SG4 gives Mo6TaTi in Amm2, orthorhombic a theoretical energy gap of 0.00 eV.

MVS predicts that AuIr3 in R-3m, rhombohedral has a near-Fermi-level density of states (DOS, window half-width ≈ 0.2 eV) of 0.781 states/eV per atom and an average Fermi velocity of 5.941 10⁵ m/s.

MACE-MPA-0 (machine-learned potential) predicts that SnRh3 in Fmmm, orthorhombic has an atomic volume of 15.4 Å³ per atom.

r²SCAN+D3(BJ)-ATM predicts that SrMgPtGe2 in I-4m2 (+2.25% biaxial strain in the (001) plane) has a near-Fermi-level density of states (DOS, window half-width ≈ 0.2 eV) of 0.337 states/eV per atom, an elastic strain energy of 8.282 meV/atom and a direction-averaged in-plane stress σip (positive for tension) of 2.720 GPa.

DFT (PBEsol) predicts that BiInTe3 in P21/m has a formation energy of -0.21 eV/atom.

hybrid DFT (HSE06) gives ZnAg2SiO4 in Pc, monoclinic (+0.5% strain applied along the [001] axis) an atomic volume of 13.2 Å³ per atom. In the lab, unstrained ZnAg2SiO4 (Pc) shows a volume of 12.98 Å³/atom (diffraction).

hybrid DFT (HSE06) predicts that Zn7S4TeSe2 in Cm, monoclinic has a theoretical smallest valence-to-conduction band gap at the same k-point of 1.925 eV.

WC predicts that CsFeF6 in R-3m has a maximum spin magnetic moment on a single atom of 2.348 μB.

BEEF-vdW predicts that AgCu3K2Cs2 in Pmm2, orthorhombic has an atomic volume of 40.8 Å³ per atom.

PET-OMat-S (machine-learned potential) predicts that W4Nb2Ta2B3C in Cm, monoclinic has a polycrystalline shear wave velocity of 2.669 km s⁻¹ and an elastic-constant Debye temperature TD of 371.7 K.

MS1 predicts that PbHg3S4 in P-43m, cubic has a directionally averaged hole effective mass (harmonic mean) of 1.447 m_e.

DFT (r2SCAN) gives Ga3CuAs2Te2 in P-4m2, tetragonal ((110) in-plane biaxial strain of +1%) (remark: without LO-TO splitting) a maximum zone-center phonon frequency (no LO-TO splitting) of 256 cm⁻¹.